NaGdO₂ (space group R3̄m) by r2SCAN => mean atomic volume 14.3 Å3/atom [measured: NaGdO2 (I41/amd): volume 14.28 Å³/atom (diffraction)]
Mg₂HfTiO₆ (space group R3) by r2SCAN => mean atomic volume 10.8 Å3/atom
KNi₂P₂ (space group I4/mmm) by PBE => mean atomic volume 19.0 Å3/atom
CdSO₄ (space group I4̄) by r2SCAN => mean atomic volume 14.6 Å3/atom [measured: CdSO4 (Pmn21): volume 12.12 Å³/atom (diffraction)]
KYb₃N (space group P6₃/mmc) by r2SCAN => mean atomic volume 34.4 Å3/atom
CsYZnTe3 (space group Cmcm) by r2SCAN => mean atomic volume 36.9 Å3/atom [measured: volume 35.46 Å³/atom (153 K, diffraction)]
Li2ZnCl4 (space group I-42m) by r2SCAN+rVV10 => mean atomic volume 22.3 Å3/atom [measured: Li2ZnCl4 (Fd-3m): volume 19.77 Å³/atom (diffraction)]
Cs2RbMnCl5 (space group I4/mcm) by PBE => mean atomic volume 36.3 Å3/atom
SrRu₃Rh₃As₄ (space group P6̄m2) by PBE => mean atomic volume 16.1 Å3/atom
Rb2AgInCl6 double perovskite (space group Fm-3m) by r2SCAN+rVV10 => mean atomic volume 27.6 Å3/atom
RbCr₂O₄ (space group P2₁/m) by r2SCAN+U => mean atomic volume 14.0 Å3/atom
As₂O₃ (space group P2₁) by r2SCAN+rVV10 => mean atomic volume 17.6 Å3/atom [measured: As2O3 (P21/c): volume 15.30 Å³/atom (diffraction)]
Ag₂B₄O₇ (space group C2) by r2SCAN+rVV10 => mean atomic volume 9.8 Å3/atom
Hf2Si2PSe (space group P4/nmm) by r2SCAN => mean atomic volume 18.0 Å3/atom
LiTi₂Cl₆ (space group Fdd2) by PBE => mean atomic volume 21.9 Å3/atom
CsTaS3 (space group Cmc21) by PBE => mean atomic volume 30.0 Å3/atom
Y₂CuGaTe₄ (space group R3m) by r2SCAN+rVV10 => mean atomic volume 29.2 Å3/atom
NaBF₄ (space group Pnma) by r2SCAN => mean atomic volume 11.2 Å3/atom [measured: NaBF4 (Cmcm): volume 12.11 Å³/atom (diffraction)]
Ruddlesden-Popper Ba2ZrO4 (space group I4/mmm) by r2SCAN => mean atomic volume 16.9 Å3/atom [measured: volume 17.16 Å³/atom (diffraction)]
chalcopyrite CuGaS₂ by r2SCAN+rVV10 => mean atomic volume 18.4 Å3/atom [measured: volume 18.72 Å³/atom (diffraction)]
RbLaTiO₄ (space group P4/nmm) by r2SCAN => mean atomic volume 15.5 Å3/atom
NaCr₂S₄ (space group C2/m) by PBE => mean atomic volume 19.3 Å3/atom
MgOsSn₄ (space group I4/mcm) by r2SCAN => mean atomic volume 21.6 Å3/atom
CsTi2ICl4 (space group C2/m) by r2SCAN+U+rVV10 => mean atomic volume 30.2 Å3/atom
RbAgPd₂F₆ (space group Pmn2₁) by r2SCAN => mean atomic volume 15.0 Å3/atom
CaHgPb (space group P6₃/mmc) by r2SCAN => mean atomic volume 28.5 Å3/atom [measured: volume 25.62 Å³/atom (diffraction)]
BaGe₂ (space group Cmmm) by r2SCAN => mean atomic volume 28.5 Å3/atom [measured: BaGe2 (I41/amd): volume 27.93 Å³/atom (diffraction)]
Ba₂LaRuO₆ (space group R3̄) by r2SCAN => mean atomic volume 15.7 Å3/atom [measured: Ba2LaRuO6 (P-1): volume 15.59 Å³/atom (diffraction)]
YSc (space group P6̄m2) by PBE => mean atomic volume 28.7 Å3/atom
NaBiF₄ (space group Pmn2₁) by HSE06 => mean atomic volume 14.0 Å3/atom
NbOF₃ (space group I4̄) by r2SCAN+rVV10 => mean atomic volume 13.4 Å3/atom
Bi₈S₃ (space group R3̄m) by r2SCAN+rVV10 => mean atomic volume 30.8 Å3/atom